First-principles data

NiCoV4O12 (C2) by r2SCAN+U -> heat of formation -2.12 eV per atom
hafnium zirconium antimonide (HfZrSb) (P4/nmm, tetragonal) by r²SCAN -> heat of formation -0.57 eV per atom
magnesium vanadium oxide (Mg$_{8}$V$_{5}$O$_{16}$) (C2/m, monoclinic) by r²SCAN -> heat of formation -2.77 eV per atom
Co$_{3}$Pt$_{7}$ intermetallic (C2/m, monoclinic) by r²SCAN -> heat of formation -0.12 eV per atom
Ti$_{2}$Tc$_{3}$ intermetallic (I4/mmm, tetragonal) by r²SCAN -> heat of formation -0.51 eV per atom
lithium zinc fluoride (Li$_{2}$ZnF$_{4}$) (C2/m, monoclinic) by r²SCAN -> heat of formation -2.90 eV per atom
HgInPSe (R3m, rhombohedral) by r²SCAN -> heat of formation -0.33 eV per atom
Ti3Nb2C4 (C2/m) by r²SCAN -> heat of formation -0.86 eV per atom
Nd$_{3}$Ga$_{5}$SiO$_{14}$ (P3, trigonal) by r²SCAN -> heat of formation -2.77 eV per atom
NaBa3RuO6 (R-3c) by r²SCAN -> heat of formation -2.36 eV per atom
scandium palladium silicide (Sc$_{5}$Pd$_{4}$Si$_{6}$) (Immm, orthorhombic) by r2SCAN+rVV10 -> heat of formation -1.00 eV per atom
yttrium scandium oxide (YSc$_{3}$O$_{6}$) (P2$_{1}$/m, monoclinic) by r2SCANh -> heat of formation -3.85 eV per atom
lithium magnesium indium oxide (LiMgInO$_{3}$) (Imm2, orthorhombic) by r²SCAN -> heat of formation -2.28 eV per atom
Zn2BeO3 (Imm2) by HSE -> heat of formation -1.91 eV per atom
LiMgAsO4 (Pnma) by r2SCAN+U -> heat of formation -2.27 eV per atom
Ag$_{2}$HgGeSe$_{2}$S$_{2}$ (C2, monoclinic) by HSE -> heat of formation -0.30 eV per atom
Sc$_{3}$Au$_{4}$Al$_{7}$ intermetallic (C2/m, monoclinic) by r²SCAN -> heat of formation -0.66 eV per atom
lithium zinc tin telluride (Li$_{2}$ZnSnTe$_{4}$) (I$\bar{4}$2m, tetragonal) by HSE -> heat of formation -0.67 eV per atom
yttrium platinum arsenide (YPt$_{8}$As$_{2}$) (C2/m, monoclinic) by r²SCAN -> heat of formation -0.54 eV per atom
CaTi2S4 (P-1) by r²SCAN -> heat of formation -1.82 eV per atom
neodymium copper oxide (Nd$_{4}$Cu$_{2}$O$_{7}$) (C2/m, monoclinic) by r2SCAN+U -> heat of formation -2.96 eV per atom
1T-zirconium(IV) telluride (P$\bar{3}$m1, trigonal) by r2SCAN+D4 -> heat of formation -1.06 eV per atom; vs measured: formation enthalpy -294.1 kJ/mol (powder, 298.15 K, fluorine combustion calorimetry)
MgMnF5 (C2/c) by r2SCAN+U -> heat of formation -3.14 eV per atom
Cu2MgSiSe4 (Pmn21) by r²SCAN -> heat of formation -0.64 eV per atom